When Ca$_{3}$W$_{2}$N$_{6}$ (space group I4/mmm) is calculated with MACE-MPA-0 (machine-learned potential), the elastic constant C11 is 203.1 GPa, the elastic constant C12 is 146.2 GPa, the elastic constant C13 is 84.49 GPa, the elastic constant C33 is 209.5 GPa and the elastic constant C44 is -98.07 GPa.
We ran rev-vdW-DF2 on the (110) surface of Sr2GeN2 (space group Cmce) (4.8 Å film) and found that its electron affinity is 1.97 eV.
When Cd$_{2}$Hg$_{2}$ZnS$_{5}$ (space group F222) is calculated with DFT (r2SCAN), the computed widest gap near the Fermi level is 0.885 eV and the computed gap between filled and empty levels is 0.885 eV.
We ran DFT-PBEsol on a (100)-oriented CaPd$_{4}$In$_{2}$ surface (space group P4$_{2}$/mnm) (3.9 Å film) and found that its work function is 4.16 eV.
We ran MS-PBEl on SnSi$_{6}$Ge$_{7}$ (space group Cm) and found that its computed widest gap near the Fermi level is 0.594 eV and its computed gap between filled and empty levels is 0.594 eV.
When the point defect $\mathrm{Ir_{Cd}}$ in zinc-blende cadmium sulfide (1 in 16) is calculated with DFT-PBEsol, the net spin moment of the cell is 2.999 μB and the largest spin moment on one atom is 1.309 μB.
When SnBGe10 (space group P1) (middle pair) is calculated with DFT (r2SCAN) (remark: doubtful), the interaction energy of the pair (negative for attraction) is 0.043 eV.
We ran DFT (r2SCAN) on the point defect $\mathrm{Va_{C}}^{×}$ (next to 6 Hf) in Hf$_{2}$Zr$_{2}$C$_{3}$O (space group R$\bar{3}$m) (32-atom cell, from the pure elements) and found that its formation energy is 1.73 eV.
When a (010)-oriented AgCu$_{5}$ surface (space group Amm2) (5.3 Å film) is calculated with hybrid DFT (HSE06), the work function is 4.25 eV.
When a (110)-oriented Y$_{2}$AuZn surface (space group Fm$\bar{3}$m) (5.0 Å film) is calculated with PET-MAD-S 1.6 (machine-learned potential), the surface energy is 1.06 J/m2.
We ran hybrid DFT (HSE06) on the magnesium manganese nickel nitride MgMnNi2N (space group P4/mmm, tetragonal) and found that its density of states within about 0.4 eV of the Fermi level is 0.194 states/eV per atom, its spin polarisation near the Fermi level is -44.77 % and its largest spin moment on one atom is 3.852 μB.
We ran HISS on FeCoNi$_{2}$Pt$_{4}$ (space group I4/mmm) (remark: doubtful: the cell and its end members may not have kept one structure) and found that its energy of mixing from FeCoPt6 and FeCoNi6 in the Fm-3m structure is -124.7 meV/atom.
We ran hybrid DFT (HSE06) on the point defect $\mathrm{S_{i}}^{×}$ in zincblende magnesium sulfide (54-atom cell, Mg-rich) (remark: doubtful: it includes the strain energy of another functional's geometry) and found that its formation energy is 4.76 eV.
We ran hybrid DFT (HSE06) on Mg3PdCu (space group Cmcm) and found that its density of states within about 0.2 eV of the Fermi level is 0.294 states/eV per atom.
We ran DFT-PBEsol on Si substituting for Ga (4-fold site) in Y2AgCu4Ga3 (space group C222) (1 in 9) and found that its density of states within about 0.4 eV of the Fermi level is 0.527 states/eV per atom.
When Y$_{2}$TaBiO$_{8}$ (space group I$\bar{4}$m2) is calculated with DFT-PBEsol, the electron effective mass is 0.78 m_e.
When the point defect $\mathrm{Ga_{Al}}^{×}$ (site 2 of 4) in Ga$_{3}$Al$_{5}$As$_{8}$ (space group Pmm2) (64-atom cell) is calculated with DFT (r2SCAN), the mean outward shift of the defect site's first shell of neighbours is 0.002 Å and the largest shift of a host atom is 0.004 Å.
We ran rVV10 on a sheet of SrBi2O4 (space group R-3m) (1 layer) and found that its computed smallest direct gap is 3.217 eV.
When HgZnTe$_{2}$ (space group Pmn2$_{1}$) is calculated with r2SCAN+rVV10, the computed widest gap near the Fermi level is 0.497 eV and the computed gap between filled and empty levels is 0.497 eV.
When the point defect $\mathrm{Cs_{Ba}}$ (next to 8 Ba, 4 Ca and 2 Sr) in Ba$_{2}$SrCa (space group P4mm) (1 in 16) is calculated with BLYP, the density of states within about 0.4 eV of the Fermi level is 1.163 states/eV per atom.
We ran TM on FePt$_{3}$Ga (space group C2/c) and found that its magnetic moment is 0.74 μB/atom.
When an isolated sheet of BiTe$_{2}$Br$_{4}$ (space group P$\bar{1}$) (2 layers) is calculated with r2SCAN+D3(BJ), the computed smallest direct gap is 1.089 eV.
When Sc2Co3Al (space group R-3m) is calculated with DFT (r2SCAN), the density of states within about 0.4 eV of the Fermi level is 1.169 states/eV per atom.
We ran PET-OMat-S (machine-learned potential) on the point defect $\mathrm{Mn_{Al}}$ (site 2 of 2) in D022 vanadium trialuminide (1 in 27) and found that its substitution energy is 0.62 eV.
When the point defect $\mathrm{Re_{Al}}$ in A15 triniobium aluminide (space group Pm$\bar{3}$n) (1 in 8) is calculated with DFT (r2SCAN), the density of states within about 0.4 eV of the Fermi level is 1.066 states/eV per atom.
We ran DFT (r2SCAN) on the point defect $\mathrm{Ta_{W}}^{×}$ in Ta$_{5}$W (space group Cmmm) (24-atom cell) and found that its mean outward shift of the defect site's first shell of neighbours is 0.037 Å and its largest shift of a host atom is 0.041 Å.
We ran DFT-PBEsol on a (11$\bar{2}$0)-oriented MgCdSeTe surface (space group R3m) (11.0 Å film) and found that its surface energy is 0.33 J/m2.
When Y$_{2}$PdAu$_{3}$Zn$_{10}$ (space group Cm) is calculated with DFT-PBEsol, the formation energy is -0.37 eV/atom.
When a (11$\bar{2}$0)-oriented CaRuGa$_{2}$ surface (space group R$\bar{3}$m) (8.4 Å film) is calculated with DFT (r2SCAN), the surface energy is 1.31 J/m2.
When a (010)-oriented TaNbMo$_{2}$ surface (space group Cmm2) (11.4 Å film) is calculated with DFT-PBEsol, the work function is 4.65 eV.
When CuBS2 (space group I-42d) is calculated with DFT (r2SCAN), the lattice constant a is 4.991 Å and the lattice constant c is 9.037 Å. In the lab, it shows a = 5.044, c = 8.947 Å (powder X-ray diffraction).
When TiTa4Mn5 (space group P4/mmm) is calculated with hybrid DFT (HSE06), the computed band gap is 0.00 eV.